Simulation summary

crystal & space group & system & functional & remark & result & lab value \\
\hline
ScNi$_4$Cu & F-43m & neutral Cu on the Sc site (Cu$_\text{Sc}$), 24-atom cell, from the pure elements & MS2 & doubtful: it includes the strain energy of another functional's geometry & E$_f$ 3.39 eV & - \\
BaAu$_2$BiSb & P4/nmm & - & r²SCAN+rVV10 & doubtful: it includes the strain energy of another functional's geometry & ΔH$_f$ -0.65 eV atom⁻¹ & - \\
alpha-NiMoO4 & C2/m & Sb substituting for Ni (site 2 of 2), 1 in 4 & HSE06 hybrid DFT & - & calculated largest gap near E$_F$ 1.558 eV; calculated E$_{gap}$ (HOMO-LUMO) 0.000 eV; total spin magnetic moment of the cell 5 Bohr magnetons; highest spin magnetic moment among all atomic sites 1.757 Bohr magnetons & undoped NiMoO4 (monoclinic alpha-NiMoO4, C2/m): band gap 2.35 eV (powder, UV-Vis absorption) \\
H4CdCN2OCl2 & P-1 & S substituting for O, 1 in 4 & rVV10 & - & average nearest-neighbor distance at the doped site 1.732 Å; relative change in volume per atom 3.305 % & - \\
yttrium scandate & R-3 & (10-11)-oriented surface, 18.2 Å film & AM05 & - & electron affinity 0.66 eV & - \\
platinum & - & thin (10-10)-oriented layer, about 10 Å thick & HSE06 hybrid DFT & - & calculated energy gap 0.00 eV & - \\
NbWB & Cmcm & (100)-oriented surface, 9.7 Å film & BEEF-vdW & doubtful: it includes the strain energy of another functional's geometry & surface formation energy 4.07 J m⁻² & - \\
Pt3SSe3Te2 & P1 & - & HSE06 hybrid DFT & - & density of states within about 0.4 eV of the Fermi energy 0.221 states/eV per atom & - \\
Zr$_3$TiPd$_{12}$ & P-3m1 & - & EAM (force field) & - & aggregate shear-wave velocity V$_S$ 1.718 km/s; elastic Debye temperature θ$_D$ 226.5 K & - \\
CsSrSbBr$_6$ & P312 & neutral Sb on the Br site (Sb$_\text{Br}$), 27-atom cell, from the pure elements & GGA-PBEsol & - & E$_f$ 3.79 eV & - \\
Pb$_4$SnSe$_4$Te & Cm & - & HSE06 hybrid DFT & - & unit cell dimension a 7.602 Å; b-axis length 4.389 Å; lattice parameter c 18.11 Å; ρ 7.723 g/cc; average distance from each atom to its closest neighbor 3.080 Å; conventional unit-cell parameter β 98.05 degrees & - \\
CaZnGa$_3$ & - & thin (100)-oriented layer, about 8 Å thick, with Mg for the outermost Ca & HSE06 hybrid DFT & doubtful & density of states within about 0.2 eV of the Fermi energy 0.286 states/eV per atom & - \\
Pb5Se3Te2 & Immm & (010) surface, 12.5 Å film & HSE06 hybrid DFT & - & calculated energy gap 1.28 eV & - \\
Ti$_3$Ir & Fm-3m & (110)-oriented surface, 8.8 Å film & rMS-RPBEl & - & work function Φ 4.11 eV & - \\
Zn$_2$OS & I-42d & - & r2SCAN meta-GGA & - & ΔH$_f$ -1.25 eV atom⁻¹ & - \\
La2AgSi3 & Fmmm & Ba substituting for La (next to 4 Ag and 8 Si), 1 in 8 & r2SCAN meta-GGA & - & substitution energy E$_{sub}$ 1.06 eV & - \\
Ag12InSn3 & P4/mmm & neutral Sn vacancy (site 2 of 2), 32-atom cell & GGA-PBEsol & doubtful & density of states within about 0.4 eV of the Fermi energy 0.319 states/eV per atom & - \\
LaYSc$_6$ & P-6m2 & Zr at the Sc position (Zr$_\text{Sc}$) (site 2 of 2), 5.56% Zr & r2SCAN meta-GGA & - & unit cell dimension a 6.863 Å; lattice parameter c 5.350 Å; average distance from the impurity site to the 12 nearest atoms 3.345 Å; relative change in volume per atom -0.501 % & - \\
MgCu$_2$SiS$_2$Se$_2$ & C2 & neutral Mg self-interstitial (Mg$_\text{i}$), 32-atom cell, from the pure elements & vdW-DF-C09 & doubtful: it includes the strain energy of another functional's geometry & E$_f$ 0.67 eV & - \\
CrIr3 & Pm-3m & V substituting for Ir, 1 in 24 & MACE-MPA-0 (machine-learned potential) & - & substitution energy E$_{sub}$ -0.24 eV & - \\
CsK2Au3Sb2 & R-3m & neutral Cs-on-K antisite, 32-atom cell, from the pure elements & r2SCAN meta-GGA & - & E$_f$ 0.06 eV & - \\
KHgSe & C2/m & (001) surface, 14.5 Å film & r2SCAN meta-GGA & - & average distance from each atom to its closest neighbor 2.941 Å; z$_{max}$ − z$_{min}$ of the slab's atomic positions 11.67 Å; minimum interatomic distance 2.749 Å & - \\
Sr3CaAl8 & Cm & neutral Al vacancy (site 2 of 4), 36-atom cell, from the pure elements & GGA-PBEsol & - & E$_f$ 1.33 eV & - \\
Ti$_3$Ir$_2$Zn$_3$ & P-62m & (10-10)-oriented surface, 12.0 Å film & r²SCAN+SOC & doubtful: it includes the strain energy of another functional's geometry & surface formation energy 2.34 J m⁻² & - \\